Calculated properties

Within GGA-PBEsol, Zr₃TiO₈ [#215] (under biaxial strain of -1.6% in the (001) plane) is found to have a static k value of 30.7.
Mg2Zn2S3Te [Amm2] (-1.2% uniaxial strain along [010]) was studied in GGA-PBEsol, where its lowest zone-center optical phonon frequency (negative if imaginary) equals 44.45 cm^-1.
Within r2SCAN meta-GGA, InGaAlN₃ [#156] ([0001] axis strained uniaxially by +2%) is found to have an avg. transverse strain ε_T of -0.393 %.
SrHg2Sn2 [I4/mmm] was studied in rev-vdW-DF2, where its atomic volume equals 30.1 A^3/atom.
Within GGA-PBEsol, Ti₄NiAg [#123] (in the Ti₄NiCu lattice) is found to have a mean density of states in a window of roughly ±0.2 eV centred on E_F of 0.573 states/eV per atom.
Co₂AgAl [#69] was studied in MACE-MPA-0 (machine-learned potential), where its maximum zone-centre vibrational frequency of the computational cell equals 300.4 cm^-1.
CsH [#160] was studied in GGA-PBEsol, where its static k value equals 8.8.
Within r2SCAN meta-GGA, SrAl₂O₄ [#62] (external pressure of 5 GPa) is found to have a static k value of 11.4.
Mo2TiSi3 [Amm2] (+1.5% uniaxial strain along [010], other dimensions held) was studied in HSE06 hybrid DFT, where its computed E_g equals 0.00 eV.
Within HSE06+D3(BJ), Ge2TeS2Se [Cm] is found to have a hole effective mass (harmonic mean over directions) of 1.310 m0 and an E_mix (ref. Ge₂S₃Se and Ge₂Te₃Se, both Cm) of 22.37 meV per atom.
Within MS-PBEl, TiCu₃Ga₄ [#123] is found to have a ΔE_f of -0.20 eV/atom.
Within r2SCAN meta-GGA, InAl₂P₂As [#119] is found to have an a-axis lattice constant of 4.012 Å, a lattice parameter c of 17.07 Å, a mass density of 3.695 g/cm³, a ⟨d_NN⟩ of 2.425 Å, a shortest Al–X distance (X in the first shell) of 2.389 Å and a first-shell Al bond distance (max.) of 2.456 Å.
Cs₂CaCdBr₆ [#225] was studied in r2SCAN meta-GGA, where its atomic volume equals 35.6 A^3/atom.
Pb₂ScNbO₆ [#123] (in the Pb₂AlNbO₆ lattice) was studied in r2SCAN meta-GGA, where its ⟨d_NN⟩ equals 2.085 Å and its average of the 6 shortest interatomic distances from the Sc site equals 1.990 Å.
La₂TaNb₃Au₄ [#21] was studied in HSE06 hybrid DFT (remark: without LO-TO splitting), where its highest phonon wavenumber at q = 0 (without LO–TO splitting) equals 189 cm^-1.
Re2S3Te [Pm] was studied in HISS+SOC, where its computed E_g equals 0.00 eV.
Within r2SCAN meta-GGA, Ru₂CuNi [#25] is found to have a bulk resistivity at room temperature of 13.0 μΩ-cm.
Within r2SCAN meta-GGA, Ba₂La₄SO₇ [#160] (under biaxial strain of +4.5% in the (0001) plane) is found to have an elastic strain energy of 38.28 meV per atom and an average of the two in-plane principal stresses (tension taken as positive) of 5.980 GPa.
TiHf₃B₄ [#25] was studied in GAM, where its atomic volume equals 11.9 A^3/atom.
Within r2SCAN meta-GGA, TiNiSi₄ [#166] ([112̄0] axis strained uniaxially by -1.5%) is found to have an atomic volume of 14.5 A^3/atom.
Within DD-r2SCANH, Ga2O3 [Pbcn] (+2% uniaxial strain along [001]) is found to have a computed E_g of 5.33 eV. In experiments on unstrained Ga2O3 (β, C2/m), the band gap is 4.6 eV.
RbSrTlCl₆ [#149] was studied in r2SCAN meta-GGA, where its ΔE_f equals -1.84 eV/atom.
BaZnSi₃ [#119] was studied in r2SCAN meta-GGA, where its out-of-plane (c-axis) ρλ product equals 105.7 10⁻¹⁶ Ω m².
Within HSE06 hybrid DFT, Ti2GaS [R3m] is found to have a mean density of states in a window of roughly ±0.2 eV centred on E_F of 0.531 states/eV per atom and a mean magnitude of the group velocity on the Fermi surface of 3.578 10⁵ m/s.
Within GGA-PBEsol, Nb₃Co₂Cu [#164] (remark: without LO-TO splitting) is found to have a highest phonon wavenumber at q = 0 (without LO–TO splitting) of 259 cm^-1.
Within GGA-PBEsol, KRbNa₂ZrS₃Se [#8] is found to have a K_0 of 13 GPa.
Sn₂Ge₅C [#35] was studied in SOGGA, where its atomic volume equals 22.0 A^3/atom.
Within GGA-PBEsol, BaMg₂AsBi [#156] (remark: doubtful) is found to have a relative permittivity ε_r (electronic contribution, averaged over directions) of 11.83, a mean κ_lat (T = 300 K) of 3.177 W/(m K), an in-plane (⊥ c) lattice thermal conductivity at 300 K of 3.280 W/(m K), a c-axis phonon thermal conductivity κ_ph at T = 300 K of 2.971 W/(m K), a κ_l,avg (300 K, no isotope scattering) of 3.195 W/(m K) and an orientationally averaged refractive index in the long-wavelength limit of 3.440.
Ti6Si2C [P-62m] was studied in HSE12s, where its atomic volume equals 13.8 A^3/atom.
Within HSE06 hybrid DFT, Cs₃As [#225] is found to have an atomic volume of 44.1 A^3/atom. In the lab, Cs3As (P63cm) shows a volume of 46.77 Å³/atom (293 K, diffraction).
Within WC, NaNiCl₃ [#148] is found to have a largest local magnetic moment (spin contribution) of 1.488 μ_B.
Within r2SCAN meta-GGA, CaHfF6 [C2/m] is found to have a static k value of 5.2.